First-principles data

Calculations on monoclinic NiPd5In4 (space group C2/m, #12) with DFT (PBEsol) (remark: without LO-TO splitting) yield a highest Γ-point phonon frequency of 228 cm-1. Calculations on cubic UAl3 (space group Pm-3m, #221) with DFT (PBEsol) (remark: not the ground state; without LO-TO splitting) yield a highest Γ-point phonon frequency of 288 cm-1. With rVV10, we obtain for V2TiWS8 (space group Pmm2) (remark: without LO-TO splitting) a highest Γ-point phonon frequency of 398 cm-1. Calculations on SrRuAs (space group P4/nmm) with r²SCAN+D3(BJ) (remark: without LO-TO splitting) yield a highest Γ-point phonon frequency of 270 cm-1. With PET-OMAD-S (machine-learned potential), we obtain for orthorhombic B7N3P3As (space group Imm2, #44) (remark: without LO-TO splitting) a highest Γ-point phonon frequency of 942 cm-1. Calculations on cubic MgAuSb (space group F-43m, #216) (+2% biaxial strain parallel to (001), zero out-of-plane strain) with DFT (PBEsol) (remark: without LO-TO splitting) yield a highest Γ-point phonon frequency of 187 cm-1. With PET-OMat-S (machine-learned potential), we obtain for tetragonal Rh5MgAl4 (space group P4/mmm, #123) (remark: without LO-TO splitting) a highest Γ-point phonon frequency of 386 cm-1. Calculations on cubic MnFe (space group Pm-3m, #221) with DFT (r2SCAN) (remark: doubtful; without LO-TO splitting) yield a highest Γ-point phonon frequency of 261 cm-1. Calculations on orthorhombic LaIrGa2 (space group Cmcm, #63) with PET-MAD-S 1.6 (machine-learned potential) (remark: without LO-TO splitting) yield a highest Γ-point phonon frequency of 200 cm-1. With MACE-MPA-0+D3(BJ) (machine-learned potential), we obtain for monoclinic C10H10Br4 (space group P21/c, #14) (under an applied pressure of 6 GPa) (remark: without LO-TO splitting) a highest Γ-point phonon frequency of 3196 cm-1. Calculations on trigonal TiPt3S3Se5 (space group P3m1, #156) with r²SCAN+D3(BJ) (remark: without LO-TO splitting) yield a highest Γ-point phonon frequency of 330 cm-1. Calculations on rhombohedral Al3S2 (space group R-3m, #166) with DFT (PBEsol) (remark: without LO-TO splitting) yield a highest Γ-point phonon frequency of 358 cm-1. With r²SCAN+D3(BJ), we obtain for thiourea (CH4N2S) (space group Pnma, #62) (under an applied pressure of 3 GPa) (remark: without LO-TO splitting) a highest Γ-point phonon frequency of 3541 cm-1. Measurements on CH4N2S (Pnma) at ambient pressure find a highest zone-centre phonon of 3377 cm⁻¹ (powder, FTIR transmission). With DFT (PBEsol), we obtain for K2CaBr4 (space group I4/mmm) (remark: without LO-TO splitting) a highest Γ-point phonon frequency of 236 cm-1. Calculations on orthorhombic Gd4PtHg2Ga (space group Pmmm, #47) with DFT (r2SCAN) (remark: without LO-TO splitting) yield a highest Γ-point phonon frequency of 144 cm-1. With PET-OMat-S (machine-learned potential), we obtain for hexagonal W4MoN5 (space group P-6m2, #187) (remark: without LO-TO splitting) a highest Γ-point phonon frequency of 465 cm-1.